Within DFT-r2SCAN, Pd2GeSi (Pmc21) is found to have a calculated density of 8.407 g/cm^3, an average nearest-neighbour interatomic distance of 2.460 angstrom, a unit-cell edge length a of 3.527 angstrom, a lattice parameter b of 6.215 angstrom, a cell parameter along the c axis of 5.652 angstrom and a mean distance d_avg of the 10 nearest atoms from the Pd site of 2.704 angstrom. Within DFT-r2SCAN, Li2Ga2Se3S (Fmm2) is found to have a calculated density of 4.228 g/cm^3, an average nearest-neighbour interatomic distance of 2.535 angstrom, a unit-cell edge length a of 6.235 angstrom, a lattice parameter b of 10.44 angstrom, a cell parameter along the c axis of 10.19 angstrom and a mean distance d_avg of the 10 nearest atoms from the Li site of 3.111 angstrom. WCrPd4 (P4/mmm) was studied in DFT-r2SCAN (remark: not the ground state; doubtful), where its calculated density equals 12.70 g/cm^3, its average nearest-neighbour interatomic distance equals 2.664 angstrom, its unit-cell edge length a equals 2.723 angstrom, its cell parameter along the c axis equals 11.67 angstrom and its mean distance d_avg of the 12 nearest atoms from the Cr site equals 2.645 angstrom. Within DFT-r2SCAN, Ni4CuAgIn6 (P2/m) is found to have a calculated density of 8.354 g/cm^3, an average nearest-neighbour interatomic distance of 2.631 angstrom, a unit-cell edge length a of 5.258 angstrom, a lattice parameter b of 8.859 angstrom, a cell parameter along the c axis of 5.333 angstrom and a β (conventional cell) of 118.8 degrees. CaCrF6 (R-3) was studied in DFT-r2SCAN, where its calculated density equals 2.991 g/cm^3, its average nearest-neighbour interatomic distance equals 1.879 angstrom, its cell parameter along the c axis equals 14.23 angstrom and its mean distance d_avg of the 6 nearest atoms from the Ca site equals 2.262 angstrom. In experiments on it, a = 5.336, c = 14.153 Å (diffraction). Within DFT-HSE06, Cd3HgSeS3 (P1) is found to have a calculated density of 5.580 g/cm^3, an average nearest-neighbour interatomic distance of 2.567 angstrom, a unit-cell edge length a of 8.432 angstrom, a lattice parameter b of 8.432 angstrom and a cell parameter along the c axis of 8.435 angstrom. Ce2PdRh5B2 (I4/mmm) was studied in DFT-PBEsol, where its calculated density equals 10.35 g/cm^3, its average nearest-neighbour interatomic distance equals 2.268 angstrom, its unit-cell edge length a equals 5.936 angstrom, its cell parameter along the c axis equals 8.407 angstrom and its mean distance d_avg of the 2 nearest atoms from the Pd site equals 2.130 angstrom. VAg6In (P4/mmm) was studied in DFT-r2SCAN (remark: not the ground state), where its calculated density equals 9.504 g/cm^3, its average nearest-neighbour interatomic distance equals 2.896 angstrom, its unit-cell edge length a equals 4.189 angstrom, its cell parameter along the c axis equals 8.093 angstrom and its mean distance d_avg of the 12 nearest atoms from the Ag site equals 2.929 angstrom. Within DFT-HSE06, BaPb2P2O8 (R3m) is found to have a calculated density of 6.632 g/cm^3, an average nearest-neighbour interatomic distance of 1.749 angstrom, a unit-cell edge length a of 5.546 angstrom, a cell parameter along the c axis of 20.92 angstrom and a mean distance d_avg of the 4 nearest atoms from the P site of 1.540 angstrom. Within rev-vdW-DF2, NbVSSe3 (P3m1) is found to have a calculated density of 5.730 g/cm^3, an average nearest-neighbour interatomic distance of 2.504 angstrom, a unit-cell edge length a of 3.368 angstrom, a cell parameter along the c axis of 12.18 angstrom and a mean distance d_avg of the 6 nearest atoms from the Nb site of 2.539 angstrom. ZnSnCl6 (R-3) was studied in DFT-PBEsol, where its calculated density equals 3.629 g/cm^3, its average nearest-neighbour interatomic distance equals 2.454 angstrom, its unit-cell edge length a equals 6.140 angstrom, its cell parameter along the c axis equals 16.68 angstrom and its mean distance d_avg of the 2 nearest atoms from the Cl site equals 2.458 angstrom. TaRu (P4/nmm) was studied in DFT-r2SCAN (remark: doubtful), where its calculated density equals 14.62 g/cm^3. In experiments on TaRu (L1_0, P4/mmm), the density is 14.83 g/cm³.